Calculated properties

At the DFT-PBEsol level, Cr3RuAs4 (P2/m) shows an enthalpy of formation of -0.14 eV/atom.

At the PET-OMat-S (machine-learned potential) level, ilmenite nickel titanate (uniaxially strained by +2.4% along [1-100]) shows an energy difference ΔE with respect to the unstrained lattice of 4.006 meV per atom and a uniaxial stress (tension positive) of 5.241 GPa.

At the DFT-PBEsol level, MgS (F-43m) (remark: without LO-TO splitting) shows a highest Γ-point phonon frequency of 332 cm-1. Measurements on MgS (Fm-3m) find a highest zone-centre phonon of 240 cm⁻¹ (infrared spectroscopy).

According to revTPSS, yttrium copper oxide (Y2CuO4) (I4/mmm) has a density of states N(E) averaged over approximately EF ± 0.2 eV of 0.096 states/eV per atom.

At the MACE-MPA-0 (machine-learned potential) level, Cd5SeTe4 (R3m) (biaxial ε∥ = +0.8%, (0001) plane) shows a volume per atom of 35.8 A^3/atom.

At the rigid-ion Morse (force field) level, Ca2TiSnO6 (I4/m) (remark: without LO-TO splitting) shows a highest Γ-point phonon frequency of 889 cm-1.

According to DFT-PBEsol, InHF2 (P4/mmm) (biaxial ε∥ = -1.6%, (001) plane) has a volume per atom of 15.8 A^3/atom.

According to DFT (LDA), magnesium cadmium zinc sulfide (MgCd2ZnS4) (P3m1) (biaxial ε∥ = +1%, (0001) plane) has a theoretical direct band gap of 1.348 eV.

At the DFT-PBEsol level, tantalum iridium oxide (TaIrO4) (Cmmm) shows a min. optical phonon freq. at Γ (imag. as negative) of 53.08 cm-1.

At the DFT-PBEsol level, FeSi2 (P4/mmm) (-1.5% uniaxial strain along [100]) shows a theoretical bandgap of 0.00 eV. Measurements on unstrained FeSi2 (β, orthorhombic, Cmce) find a band gap of 0.87 eV (298 K, direct).

According to DFT-r2SCAN, Pt2Ir2SiGe3 (Pm) has an average distance from the Ir site to its 10 nearest neighbors of 2.681 angstrom.

At the DFT-PBE level, tungsten vanadium silicide (WVSi) (I4mm) shows a theoretical bandgap of 0.00 eV.

According to DFT-PBE, L12 Au3Cu (biaxial ε∥ = +0.5%, (001) plane) (remark: doubtful) has a density of states N(E) averaged over approximately EF ± 0.2 eV of 0.263 states/eV per atom.

At the DFT-PBEsol level, a sheet of CdMnCl4 (+2% uniaxial strain in its plane, at right angles to a shortest lattice vector) shows a magnetic moment per atom of 0.83 μ_B/atom.

At the MACE-MPA-0+D3(BJ) (machine-learned potential) level, ScSb3Se4Te2 (R3m) shows a min. optical phonon freq. at Γ (imag. as negative) of 20.27 cm-1.

At the GW (G0W0@PBE) level, wurtzite InP (P63mc) shows a theoretical direct band gap of 1.351 eV. Measurements on InP (P63mc) find a band gap of 1.42 eV (nanostructure, 300 K, photoluminescence).

According to DFT-r2SCAN, Sc2InAl3Cd3O12 (Cm) has a volume per atom of 12.0 A^3/atom.

At the PET-OMAD-S (machine-learned potential) level, Cd2HgTe3 (I-4m2) (-1.6% biaxial strain in the (001) plane) shows a min. optical phonon freq. at Γ (imag. as negative) of 22.26 cm-1.

According to MACE-MPA-0+D3(BJ) (machine-learned potential), barium tin lead oxide (Ba2SnPbO6) (Fm-3m) (remark: without LO-TO splitting) has a highest Γ-point phonon frequency of 699 cm-1.

According to DFT-PBEsol, CSi5 (I-4m2) has a volume per atom of 16.4 A^3/atom.

At the SevenNet-l3i5 (machine-learned potential) level, cubic silver oxide shows a volume per atom of 18.9 A^3/atom. Experiment gives Ag2O (Pn-3m) a volume of 17.98 Å³/atom (diffraction).

According to DFT-r2SCAN, nickel gallium silicide (Ni6GaSi) (P4/mmm) (uniaxially strained by +1% along [110]) has a density of states N(E) averaged over approximately EF ± 0.2 eV of 0.894 states/eV per atom.

According to DFT-r2SCAN, magnesium manganese vanadium oxide (Mg3MnV8O16) (Cm) has a magnetic moment per atom of 0.18 μ_B/atom.

According to DFT-PBE, CaZn2Sb2 (P-3m1) has an enthalpy of formation of -0.45 eV/atom.

At the DFT-PBEsol level, cesium rubidium gold germanide (CsRb5Au2Ge8) (Pmm2) (biaxial ε∥ = -0.8%, (001) plane) shows a hole conductivity effective mass (directional harmonic mean) of 0.475 m0, an energy difference ΔE with respect to the unstrained lattice of 0.640 meV per atom and an avg. in-plane stress (+ = tension) of -0.312 GPa.

According to DFT-PBEsol, yttrium scandium indium nitride (YSc2In3N6) (I4mm) has an energy measured from that of the P4mm ordering with an unlike-pair fraction of 40% of -4.888 meV per atom.

According to DFT-PBE, KLaTi2O6 (Amm2) has a ρ of 4.989 g/cm^3, a mean NN distance of 2.066 angstrom, an a of 7.860 angstrom, a b lattice parameter of 5.586 angstrom, a c of 5.606 angstrom and an average distance from the Ti site to its 6 nearest neighbors of 1.985 angstrom.

According to DFT-PBE, Si8C7Ge (Pm) (uniaxially strained by +1.2% along [001]) has a density of states N(E) averaged over approximately EF ± 0.4 eV of 0.078 states/eV per atom, an energy difference ΔE with respect to the unstrained lattice of 1.694 meV per atom and a uniaxial stress (tension positive) of 4.366 GPa.

At the DFT-PBEsol level, SiSn (P3m1) shows a volume per atom of 26.7 A^3/atom.

According to DFT-PBEsol, lanthanum titanium aluminum oxide (La3TiAl2O9) (P4/mmm) has a volume per atom of 11.2 A^3/atom.

According to LAK, a 2D sheet of titanium tin fluoride (TiSnF8) (biaxial in-plane strain ε = +1%) has an IP of 11.28 eV.

At the DFT-PBE level, D019 Ti3Ga (P63/mmc) (remark: doubtful) shows a density of states N(E) averaged over approximately EF ± 0.2 eV of 0.754 states/eV per atom.